DFT results

Cr<sub>3</sub>Rh in #221 by PBEsol (remark: without LO-TO splitting) -> top zone-centre optical mode 315 cm-1
AgTlSnF<sub>6</sub> in #149 by PBEsol -> mean high-frequency relative permittivity 2.546, directionally averaged long-wavelength refractive index 1.596, n<sub>e</sub> − n<sub>o</sub> -0.036
Ti<sub>4</sub>C<sub>2</sub>AsSe in #187 by HSE12s+SOC -> calculated E<sub>gap</sub> 0.0 eV
ilmenite-type MgGeO3 in R-3, -3% uniaxial strain along [0001], other dimensions held by r2SCAN+D3(BJ) -> calculated E<sub>gap</sub> 5.1 eV [observed: unstrained MgGeO3 (Pbca): optical gap = 5.68 eV (polycrystal, 295 K, diffuse reflectance)]
RhIn<sub>2</sub> in #123, cell parameters taken from CoIn<sub>2</sub> by r2SCAN -> ρλ figure of merit for basal-plane transport 8.254 10⁻¹⁶ Ω m², c-axis resistivity scaling figure of merit (ρ<sub>0λ</sub>) 19.31 10⁻¹⁶ Ω m²
HfZr<sub>2</sub>Ti<sub>6</sub>CN<sub>2</sub> in #8 by r2SCAN+D3(BJ)-ATM+SOC -> average volume per atom 15 Å³ per atom
ZnZrF<sub>6</sub> in #148 by PBEsol -> E<sub>form</sub> -3.2 eV atom⁻¹
NiCuIn in #216 by TM -> E<sub>form</sub> 0.2 eV atom⁻¹
NaYSSe in #160 by PET-OMat-S (machine-learned potential) -> second-order elastic constant C<sub>44</sub> 20.41 GPa, Poisson's ratio (Voigt–Reuss–Hill average) 0.240, v<sub>L</sub> (polycrystal) 4.461 km/s, transverse acoustic velocity v<sub>T</sub> in polycrystalline form 2.608 km/s, Θ<sub>D</sub> (elastic) 296.7 K
Ti<sub>2</sub>Au<sub>2</sub>InGa<sub>3</sub> in #69 by PET-MAD-S 1.6 (machine-learned potential) -> G<sub>VRH</sub> 40.26 GPa, Hill-averaged Young's modulus 106.5 GPa, highest phonon frequency at q = 0 for the cell used in the calculation 258.1 cm-1, ΔE<sub>mix</sub> vs. P4/mmm TiAuIn<sub>2</sub> and P4/mmm TiAuGa<sub>2</sub> 29.00 meV per atom, Poisson's ratio (Voigt–Reuss–Hill average) 0.323, v<sub>L</sub> (polycrystal) 3.911 km/s
ZnHg<sub>3</sub>Te<sub>4</sub> in #38 by LDA -> lowest optical phonon frequency at Γ (imaginary shown as negative) 17.02 cm-1
ZrTiPt in #74 by PBEsol -> v<sub>L</sub> (polycrystal) 5.141 km/s, transverse acoustic velocity v<sub>T</sub> in polycrystalline form 2.717 km/s, Θ<sub>D</sub> (elastic) 349.0 K
paramontroseite VO<sub>2</sub> in #62, applied [001]–[100] shear of +5.4% by PET-OMat-S (machine-learned potential) (remark: doubtful: it relaxed to a cell whose proportions differ from the given one's by over 8%) -> strain energy per atom 4.628 meV per atom, tangential stress 2.372 GPa
La<sub>2</sub>AuSb in #123 by PBEsol -> density 8.991 g cm⁻³, average nearest-neighbour interatomic distance 3.299 angstrom, cell parameter a 5.254 angstrom, c 3.991 angstrom, mean distance between the lanthanum site and the 8 closest atoms 3.299 angstrom
ScIrCoGa in #216 by SevenNet-0 (machine-learned potential) (remark: without LO-TO splitting) -> top zone-centre optical mode 203 cm-1
L21 MnFe<sub>2</sub>Si, uniaxial [001] strain of -0.75% by PBEsol -> density of states N(E) averaged over approximately E<sub>F</sub> ± 0.2 eV 0.984 states/eV per atom, mean Fermi velocity ⟨v<sub>F</sub>⟩ 1.335 10⁵ m/s, spin polarization near E<sub>F</sub> 98.05 %, maximum spin magnetic moment on a single atom 2.408 μB, strain energy per atom -0.039 meV per atom, uniaxial normal stress (compression negative) -0.234 GPa